Compound & Symmetry & Case & experiment & Theory & Remark & Maximum zone-center phonon frequency (no LO-TO splitting) [cm⁻¹] \\
\hline
SrCaSn2O6 & Imm2 & - & - & SevenNet-0+D3(BJ) (machine-learned potential) & without LO-TO splitting & 732 \\
RuCu & Pmma & - & - & DFT-HSE06 & without LO-TO splitting & 261 \\
Ti$_4$HfS$_{10}$ & C2/m & (001) in-plane biaxial strain of -1.6% & - & rVV10 & without LO-TO splitting & 356 \\
HgZnMgO$_3$ & P2/m & - & - & DFT-PBEsol & without LO-TO splitting & 676 \\
ZrCs$_2$Cl$_6$ & P-3m1 & [1-100] axis strained uniaxially by +1% & - & DFT-HSE06 & without LO-TO splitting & 320 \\
KVTe3 & C2221 & - & - & MACE-MPA-0 (machine-learned potential) & without LO-TO splitting & 231 \\
Au$_3$PS$_4$ & P-43m & - & - & PET-OMAD-S (machine-learned potential) & without LO-TO splitting & 425 \\
AlGaLu$_3$N$_5$ & I4mm & - & - & PET-OMat-S (machine-learned potential) & without LO-TO splitting & 751 \\
In$_2$Sr$_2$Si$_2$PN$_5$ & P1 & - & - & DFT-PBEsol & without LO-TO splitting & 884 \\
Al$_4$AgNi$_2$Co & P4/mmm & - & - & SevenNet-0 (machine-learned potential) & without LO-TO splitting & 326 \\
Ga$_5$P$_4$Sb & R3m & - & - & PET-OMat-S (machine-learned potential) & without LO-TO splitting & 360 \\
4H-SnS$_2$ & P6$_3$mc & +2.25% shear, axes [1-100] and [11-20] & unstrained SnS2 (P-3m1): highest zone-centre phonon = 339 cm⁻¹ (single crystal, room-temperature far-infrared reflectivity) & HSE06+D3 & without LO-TO splitting & 372 \\
Ruddlesden-Popper Ba2ZrO4 & I4/mmm & -3% biaxial strain in the (001) plane & - & DFT-r2SCAN & without LO-TO splitting & 614 \\
Al$_2$Rh$_3$Fe & P4/mmm & [100] axis strained uniaxially by +1.5% & - & DFT-r2SCAN & without LO-TO splitting & 377 \\
ZnCaOTe & P6$_3$mc & - & - & DFT-HSE06 & without LO-TO splitting & 591 \\
Zr2MoPd & P4/mmm & - & - & DFT-r2SCAN & without LO-TO splitting & 233 \\
Zr2N2O & I4/mmm & - & - & DFT-PBEsol & without LO-TO splitting & 757 \\
PtScMg & Cmcm & (001) in-plane biaxial strain of -4.5% & - & DFT-HSE06 & without LO-TO splitting & 357 \\
GaAgFr$_2$F$_6$ & Fm-3m & under biaxial strain of +1.5% in the (111) plane, other dimensions fixed & - & DFT-HSE06 & without LO-TO splitting & 488 \\
AgWNbTi & Pmmm & - & - & DFT-PBEsol & without LO-TO splitting & 277 \\
In$_4$NPAs$_2$ & R3m & [1-100] axis strained uniaxially by +2% & - & DFT-r2SCAN & without LO-TO splitting & 503 \\
Ge$_5$C$_3$ & R3m & - & - & PET-OMAD-S (machine-learned potential) & without LO-TO splitting & 915 \\
GaMg$_2$AgO$_4$ & I-42m & +1.12% shear, axes [001] and [100] & - & PET-OMAD-S (machine-learned potential) & without LO-TO splitting & 625 \\
BiTlMgCl$_6$ & P312 & under biaxial strain of +2.4% in the (11-20) plane, other dimensions fixed & - & DFT-PBEsol & without LO-TO splitting & 261 \\